uranium trioxide (UO3) (Fm-3m)
functional: DFT (r2SCAN)
calculated Eg^dir: 0.76 eV
experimental value: UO3 (P21): band gap 2.17 eV (experimental value quoted from Idriss)

Cr2NaF6 (P-1)
functional: r2SCAN+U
calculated Eg^dir: 1.02 eV

Ce2Al7Sb10 (P-4m2)
functional: DFT (PBE)
magnetic moment: 0.00 μ_B/atom

FeHfP (Pnma)
functional: DFT (PBE)
G-modulus: 125.6 GPa
Young modulus: 315 GPa

SnMgRb2Se4 (I-42m)
functional: hybrid DFT (HSE06)
calculated Eg^dir: 2.95 eV

Li3DyS3 (P-31m), compare: mixture
functional: RPBE
remark: 4f levels left out
V_RPBE: 19.96 Å^3/atom
formation energy computed using the RPBE functional: -1.558 eV atom⁻¹

BiTeF (R-3m)
functional: hybrid DFT (HSE06)
calculated Eg^dir: 1.76 eV

α-cesium chloride (Pm-3m)
functional: an optimally tuned hybrid with spin-orbit coupling
calculated band gap: 8.59 eV
experimental value: band gap 8.3 eV

PtLaB (I4_1md)
functional: DFT (r2SCAN)
G-modulus: 26 GPa
Young modulus: 73 GPa

FeBrCl (Pmn2_1)
functional: a study of an altermagnet's splitting in HSE06 (with r2SCAN+U+rVV10's k-mesh correction)
remark: from a coarse k-mesh
mean altermagnetic spin-splitting energy calculated with the HSE06 hybrid functional: 0.061 eV

MgSrCs2F6 (Fm-3m)
functional: DFT (PBE)
formation enthalpy: -3.32 eV atom⁻¹

Ge(AsO4)(OH)·H2O (P-1)
functional: r2SCAN+rVV10
crystal density: 3.74 g cm⁻³
ΔE vs. competing phases: 24 meV per atom
cohesive energy: 4.18 eV atom⁻¹

Cs2AgCrBr6 (Fm-3m)
functional: r2SCAN+U
G-modulus: 12 GPa
Young modulus: 32 GPa

YZnPSe (P63mc)
functional: hybrid DFT (HSE06)
calculated Eg^dir: 2.67 eV

La2TeBr2 (P-3m1)
functional: r2SCAN+rVV10
crystal density: 5.49 g cm⁻³
ΔE vs. competing phases: 35 meV per atom
cohesive energy: 4.73 eV atom⁻¹
Fermi-level density of states: 0.46 per eV per atom

Mg2BaLi2Ge2 (R-3m)
functional: DFT (PBE)
magnetic moment: 0.00 μ_B/atom